At the r²SCAN level, β-Li2SO4 (remark: without LO-TO splitting) shows a highest phonon wavenumber at q = 0 (without LO–TO splitting) of 1203 1/cm. Experimentally, Li2SO4 (P21/c) has a highest zone-centre phonon of 1194 cm⁻¹ (Raman).
According to r²SCAN, HfNiSi [Pnma] (remark: without LO-TO splitting) has a highest phonon wavenumber at q = 0 (without LO–TO splitting) of 405 1/cm.